DFT results

| formula | space group | system | method | remark | result | lab value |
|---|---|---|---|---|---|---|
| moncheite (platinum ditelluride) | - | - | PBE+D3(BJ) | doubtful | mean Fermi velocity ⟨vF⟩ 5.480 10⁵ m/s | - |
| Ti3Ag | Pm-3m, cubic | - | DFT (PBEsol) | doubtful | mean Fermi velocity ⟨vF⟩ 1.695 10⁵ m/s | - |
| PdIn | P-3m1, trigonal | - | DFT (PBEsol) | doubtful | mean Fermi velocity ⟨vF⟩ 5.838 10⁵ m/s | - |
| CdSnS2 | P4mm, tetragonal | - | DFT-LDA | - | mean Fermi velocity ⟨vF⟩ 3.951 10⁵ m/s | - |
| TaVN2 | P4/mmm | - | DFT (PBE) | - | mean Fermi velocity ⟨vF⟩ 4.744 10⁵ m/s | - |
| L12 Pt3Ag | - | - | DFT (PBEsol) | doubtful | mean Fermi velocity ⟨vF⟩ 4.009 10⁵ m/s | - |
| MnCo3 | P4/mmm | -2% biaxial strain in the (001) plane | DFT (PBEsol) | - | mean Fermi velocity ⟨vF⟩ 2.231 10⁵ m/s; spin polarization near the Fermi level -18.00 %; maximum local spin moment 2.909 μ_B; strain energy 5.363 meV atom⁻¹; avg. in-plane stress (+ = tension) -3.789 GPa | unstrained Co0.75Mn0.25 (alloy, Fm-3m): ordered moment 0.6 μB (for Co, average moment) |
| L12 Pt3Zn | Pm-3m, cubic | - | DFT (r2SCAN) | doubtful | mean Fermi velocity ⟨vF⟩ 4.115 10⁵ m/s | - |
| CaPd | Pm-3m | on the lattice of CaHg | RPBE | doubtful | mean Fermi velocity ⟨vF⟩ 6.642 10⁵ m/s | - |
| InCu2 | P-3m1 | on the lattice of AgCu2 | vdW-DF-cx | doubtful | mean Fermi velocity ⟨vF⟩ 9.364 10⁵ m/s | - |
| fcc antimony | - | - | DFT-LDA | doubtful | mean Fermi velocity ⟨vF⟩ 14.08 10⁵ m/s | - |
| HgSnS2 | P4mm, tetragonal | - | DFT (PBEsol) | - | mean Fermi velocity ⟨vF⟩ 8.172 10⁵ m/s | - |